Simulation summary

Formula; Space group; System; Method; Result; measured
AgW5; No. 65; -; HSE; DOS within ~0.2 eV of E_F 0.537 states/eV per atom; -
L10 PtCo; No. 123; -; revTPSS; "DOS within ~0.2 eV of E_F 0.925 states/eV per atom; ⟨v_F⟩ 4.263 10⁵ m/s; spin polarization ratio near the Fermi energy -58.55 %; largest single-site spin moment (m_max) 1.915 μB"; ordered moment = 1.7 μB (for Co, on a powder)
MoRu3Cu2; P4/mmm; on the lattice of MoPt3Cu2; r²SCAN; "DOS within ~0.2 eV of E_F 1.428 states/eV per atom; Drude ħω_p (rms average over x, y and z) 5.892 eV; intraband plasma energy for polarisation parallel to the basal plane 6.579 eV; bare c-axis plasma frequency ω_p,c 4.193 eV; orientation-averaged ρλ product 5.786 10⁻¹⁶ Ω m²; resistivity–mean free path product in the basal plane 4.716 10⁻¹⁶ Ω m²"; -
GaCuLaCa; No. 216; -; HSEsol; "DOS within ~0.2 eV of E_F 0.556 states/eV per atom; ⟨v_F⟩ 4.946 10⁵ m/s; arithmetic mean of the Voigt and Reuss shear moduli 27.41 GPa; Hill Young's modulus E_H 69.85 GPa; c11 76.20 GPa; c12 39.25 GPa"; -
In3N2P; No. 119; -; vdW-DF-cx; DOS within ~0.2 eV of E_F 0.142 states/eV per atom; -
PtCoSe4; No. 10; -3% uniaxial strain along [010]; DFT-LDA; DOS within ~0.2 eV of E_F 0.390 states/eV per atom; -
Ru5Mo; No. 189; -; OFR2; DOS within ~0.2 eV of E_F 0.782 states/eV per atom; -
PtPd; I41/amd; -; DFT-LDA; "DOS within ~0.2 eV of E_F 1.887 states/eV per atom; ⟨v_F⟩ 2.978 10⁵ m/s"; -